HSEsol run on magnesium polonide in P6_3mc, hexagonal finished: cell volume per atom = 36.1 Å³/atom
r²SCAN+U run on lanthanum gadolinium iron oxide LaGdFe2O6 in Pmn2_1, orthorhombic finished: cell volume per atom = 11.9 Å³/atom
r2SCAN run on iron germanide Fe7Ge in Fm-3m, cubic finished: cell volume per atom = 12.2 Å³/atom
r²SCAN+D4 run on antimony selenoiodide in Pnma, orthorhombic finished: cell volume per atom = 32.6 Å³/atom; vs expt.: volume = 31.15 Å³/atom (diffraction)
r2SCAN run on Au3Sn intermetallic in Pmmn, orthorhombic finished: cell volume per atom = 19.2 Å³/atom
r²SCAN+rVV10 run on thallium aluminum telluride TlAlTe2 in C2/m, monoclinic finished: cell volume per atom = 33.2 Å³/atom
PBE run on gallium molybdenum sulfide GaMo4S8 in F-43m, cubic finished: cell volume per atom = 18.2 Å³/atom; vs expt.: volume = 17.77 Å³/atom (diffraction)
r2SCAN run on NaV3O6(SO4)2 in R32, rhombohedral finished: cell volume per atom = 12.3 Å³/atom
r²SCAN+rVV10 run on potassium nickel sulfide K2NiS2 in I4/mmm, tetragonal finished: cell volume per atom = 30.1 Å³/atom
r²SCAN+U run on cobalt uranium oxide CoU6O14 in R3, rhombohedral finished: cell volume per atom = 12.9 Å³/atom
r²SCAN+U run on tetracalcium aluminoferrite in Ima2, orthorhombic finished: cell volume per atom = 12.0 Å³/atom
r2SCAN run on Li2SrRh3 in P6/mmm finished: cell volume per atom = 17.0 Å³/atom
r²SCAN+rVV10 run on PbGeF4 in P4/nmm finished: cell volume per atom = 14.4 Å³/atom
r2SCAN run on CsAu4 in Cmcm finished: cell volume per atom = 33.5 Å³/atom
r²SCAN+rVV10 run on sodium titanium fluoride NaTiF5 in P2_1/c, monoclinic finished: cell volume per atom = 12.9 Å³/atom
r2SCAN run on scandium aluminum boride ScAlB2 in R3m, rhombohedral finished: cell volume per atom = 11.9 Å³/atom
r²SCAN+rVV10 run on Cs2LiCo(CN)6 in Fm-3m, cubic, without spin polarization finished: cell volume per atom = 17.4 Å³/atom
r²SCAN+rVV10 run on calcium platinum oxide Ca6PtO8 in Fm-3m, cubic, without spin polarization finished: cell volume per atom = 13.9 Å³/atom
r²SCANh run on tetragonal barium yttrium tantalate finished: cell volume per atom = 15.0 Å³/atom
r²SCAN+U run on strontium magnesium manganese oxide Sr2MgMnO5 in Amm2, orthorhombic finished: cell volume per atom = 13.9 Å³/atom
r2SCAN run on calcium manganese nitride CaMn2N2 in Immm, orthorhombic finished: cell volume per atom = 13.2 Å³/atom
HSE06 run on magnesium orthotitanate in Pnma, orthorhombic finished: cell volume per atom = 11.2 Å³/atom
r²SCAN+rVV10 run on Mg4Fe3O7 in R-3m finished: cell volume per atom = 9.4 Å³/atom
PBE run on NiGeP2 in P-1, triclinic finished: cell volume per atom = 16.0 Å³/atom
r²SCAN+rVV10 run on LiCa3Mg intermetallic in R3m, rhombohedral finished: cell volume per atom = 33.8 Å³/atom
PBE run on cesium thorium chloride Cs2ThCl6 in P-3m1, trigonal finished: cell volume per atom = 36.6 Å³/atom; vs expt.: volume = 33.68 Å³/atom (diffraction)
r2SCAN run on zirconium nickel silicide ZrNi4Si3 in P4/mmm, tetragonal finished: cell volume per atom = 13.0 Å³/atom
r2SCAN run on TlAlSiO4 in Pnma finished: cell volume per atom = 15.1 Å³/atom; vs expt.: TlAlSiO4 (P21/c): volume = 15.04 Å³/atom (diffraction)
r²SCAN+U run on rubidium sodium chromium chloride Rb2NaCrCl6 in Fm-3m, cubic finished: cell volume per atom = 26.1 Å³/atom
r2SCAN run on YNiB2 in Pnma finished: cell volume per atom = 11.7 Å³/atom
optB86b-vdW run on GeAs4Te7 in C2/m finished: cell volume per atom = 29.2 Å³/atom
r2SCAN run on NbMo2CoB3 in Cmcm finished: cell volume per atom = 10.5 Å³/atom